DFT results

Crystal	Symmetry	Case	experiment	Method	Remark	Result
Pt4Ni5 (100) surface	I4/mmm	3.9-Å-thick slab	-	r2SCAN meta-GGA	doubtful	magnetic moment 0.66 μB per atom
MoAl2	Cmcm	-	-	DFT-LDA	doubtful: it includes the strain energy of another functional's geometry	formation energy -0.28 eV per atom
MnIr3	Pm-3m	-	-	PBEsol+DMFT	-	largest lasting moment of a d shell in the paramagnet 1.636 μB; largest instantaneous moment of a d shell 2.569 μB
Rb3CoH6 (110) surface	Fm-3m	11.9-Å-thick slab	-	r2SCAN meta-GGA	-	surface energy 0.40 J/m²
InGa5Te3Se3	Cm	sheet, 2 monolayers	-	rVV10	-	cleavage energy 0.37 J/m²
Zr6GaAl	P-6m2	neutral point defect Ga_{Zr} (site 1 of 2), 48-atom cell, μi = μi(pure element)	-	SG4	doubtful: it includes the strain energy of another functional's geometry	formation energy -0.22 eV
MoNiCu	P-6m2	-	-	SevenNet-0 (machine-learned potential)	-	shear modulus (Hill average) 60.61 GPa; Young's modulus (Hill average) 165.8 GPa; elastic constant C11 269.2 GPa; elastic constant C12 155.9 GPa; elastic constant C13 157.2 GPa; elastic constant C33 446.7 GPa
Pt3Au	R-3m	neutral Au vacancy, 36-atom cell, Pt-rich	-	GGA-PBEsol	doubtful: it relaxed to a cell whose proportions differ from the given one's by over 8%	formation energy 0.75 eV
Cs2WO2F4	C2/m	-	-	GGA-PBEsol	-	volume 18.9 Å³ per atom
SrGeN2 (001) surface	P21/c	10.5-Å-thick slab	-	HSE12s+SOC	-	electron affinity 1.34 eV
NiAlNO	P4/nmm	(100) surface, 7.1 Å film	-	GGA-PBEsol	-	surface energy 0.88 J/m²
Rb2CdF2Cl2 (100) surface	I4/mmm	9.1-Å-thick slab	-	HSE06 hybrid DFT	-	ionization energy 7.08 eV
Rb2Na2Pb4SbAs3	Cm	-	-	GGA-PBEsol	doubtful: the gap is so narrow that the bands may be inverted	electron effective mass 0.24 electron masses
Ti3Ir4In	P4/mmm	neutral Ti vacancy (site 2 of 3), 32-atom cell, from the pure elements	-	r2SCAN meta-GGA	-	formation energy 2.08 eV
WMoSi2	P4mm	-	-	r2SCAN meta-GGA	-	lattice constant a 3.173 Å; lattice constant c 5.545 Å
LaRhSn	P-62m	(10-10) surface, 6.4 Å film	-	r2SCAN meta-GGA	-	work function 2.44 eV
Zr4Ru	P-1	-	-	PET-OMAD-S (machine-learned potential)	-	shear modulus (Hill average) 40.05 GPa; Young's modulus (Hill average) 106.4 GPa; Poisson's ratio (Hill average) 0.328; longitudinal speed of sound in a polycrystal 4.490 km/s; transverse speed of sound in a polycrystal 2.272 km/s; elastic Debye temperature 279.6 K
t-HfO2	-	point defect W_{Hf}, doped with 6.25% tungsten	-	r2SCAN+rVV10	-	calculated gap between filled and empty levels 2.014 eV
MgBeZn2O4 (100) surface	I-42m	6.6-Å-thick slab	-	r2SCAN meta-GGA	-	surface energy 2.98 J/m²
CuAl7	P1	neutral point defect V_{Al} (next to 10 Al and 2 Cu), 32 atoms per supercell	-	r2SCAN+D4	-	density of states within about 0.4 eV of the Fermi level 0.333 states/eV per atom
CuAl2AsSe2	I-4m2	point defect Sb_{Se}, 1 out of 10	-	DD-r2SCANH	doubtful	calculated widest gap near the Fermi level 0.912 eV
InAlP2	Aem2	Cd substituting for In (site 1 of 2), 1 in 8	In0.5Al0.5P (zincblende random alloy, F-43m): smallest direct gap = 2.6 eV (film, low-temperature optical absorption)	HSE06 hybrid DFT	-	calculated widest gap near the Fermi level 1.960 eV; calculated gap between filled and empty levels 0.000 eV
ScCuOS (11-20) surface	R-3m	3.6-Å-thick slab	-	r2SCAN meta-GGA	-	electron affinity 3.51 eV
NdBi2O4I	P4/mmm	-	-	HSE06 hybrid DFT	-	magnetic moment 0.38 μB per atom